Computed values

| crystal | space group | lab value | theory | remark | result |
|---|---|---|---|---|---|
| zinc aluminate spinel | - | formation enthalpy = -2067 kJ/mol (cubic) | r2SCAN+rVV10 | - | formation enthalpy -2.95 eV atom⁻¹ |
| ilmenite-type cobalt metatitanate | - | electronic permittivity = 5.18 (ilmenite, single crystal, in the basal plane, 300 K, far-infrared reflectivity fit) | PBE+U | - | high-frequency dielectric constant 6.23 |
| B1 lead(II) telluride | - | electronic permittivity = 33 (cubic) | HSE06+D3 | - | high-frequency dielectric constant 24.1 |
| Mn₃Si (trimanganese silicide) | Fm3̄m, no. 225 | - | PBE0 | - | net spin moment 0.95 Bohr magnetons per atom |
| LaSbS₂Br₂ | P2₁/c, no. 14 | - | HSEsol | - | a-axis length 8.725 Å; b 9.162 Å; c-axis lattice parameter 17.245 Å; β 104.05 degrees |
| Cs₂MgSn₃Se₈ | P2₁2₁2₁, no. 19 | band gap = 1.92 eV (orthorhombic) | revPBE | it relaxed far from the starting structure | calculated E_g (direct) 1.57 eV |
| L12 FePt₃ | - | volume = 14.42 Å³/atom (diffraction) | hybrid DFT (HSE06) | - | cell volume per atom 14.7 Å³ per atom |
| cotunnite-type barium dibromide | - | - | r2SCANh | - | calculated bandgap 5.46 eV |
| L21 Co₂MnSn | - | a = 5.984 Å | PBE+D3 | - | a-axis length 5.926 Å |
| YCrO₄ (yttrium chromate(V)) | I4₁/amd, no. 141 | - | hybrid DFT (HSE06) | in its own antiferromagnetic order | net spin moment 0.00 Bohr magnetons per atom |
| CsDyCdSe₃ | Cmcm, no. 63 | a = 4.242, b = 15.827, c = 11.083 Å (153 K, diffraction, on the paper's own axes) | vdW-DF3-opt2 | - | a-axis length 4.234 Å; b 15.769 Å; c-axis lattice parameter 11.020 Å |
| Zn₂MoO₄(TeO₃) | P2₁, no. 4 | volume = 14.14 Å³/atom (293 K, diffraction) | revTPSS | - | cell volume per atom 14.4 Å³ per atom |
| antifluorite potassium monoxide | - | a = 6.44 Å (fluorite, X-ray diffraction) | DFT (r2SCAN) | - | a-axis length 6.379 Å |
| tetragonal FeTe | P4/nmm | - | revTPSS | - | net spin moment 0.99 Bohr magnetons per atom |
| Na₂SO₃ (sodium sulphite) | P3̄, no. 147 | formation enthalpy = -1100.8 kJ/mol (298 K) | r2SCAN0 | - | formation enthalpy -1.83 eV atom⁻¹ |
| magnesiochromite (magnesium chromite) | - | formation enthalpy = -1771.1 kJ/mol (spinel, 298 K) | DFT (PBEsol) | - | formation enthalpy -2.24 eV atom⁻¹ |
| Na₂O (disodium oxide) | Fm3̄m, no. 225 | formation enthalpy = -418 kJ/mol (298 K, NIST-JANAF thermochemical tables) | DFT (PBEsol) | - | formation enthalpy -1.22 eV atom⁻¹ |
| zircon-type holmium vanadate | - | a = 7.122, c = 6.289 Å (tetragonal zircon type, 300 K, powder XRD) | DFT-LDA | - | a-axis length 7.002 Å; c-axis lattice parameter 6.153 Å |
| wurtzite CdS | P63mc | bulk modulus = 59 GPa | SCAN | - | K_0 62 GPa |
| B2 LuIr | Pm3̄m, no. 221 | volume = 18.46 Å³/atom (diffraction) | optB88-vdW | - | cell volume per atom 18.8 Å³ per atom |
| Bi₄GeTe₇ | P3̄m1, no. 164 | formation enthalpy = -191 kJ/mol | hybrid DFT (HSE06) | - | formation enthalpy -0.22 eV atom⁻¹ |
| C15 ZrV2 | Fd-3m | - | DFT (PBE) | - | formation enthalpy 0.04 eV atom⁻¹ |
| Co₂B (dicobalt boride) | I4/mcm, no. 140 | ordered moment = 0.76 μB (tetragonal I4/mcm, for Co, magnetization) | B3LYP | - | Co spin magnetic moment m_s 1.59 μB |
| NdScO₃ (neodymium scandium oxide) | Pnma, no. 62 | - | B3LYP | - | polycrystalline shear modulus G 86.3 GPa; E_iso 220 GPa; ν_iso 0.277; C11 284 GPa; C12 112 GPa; C13 118 GPa |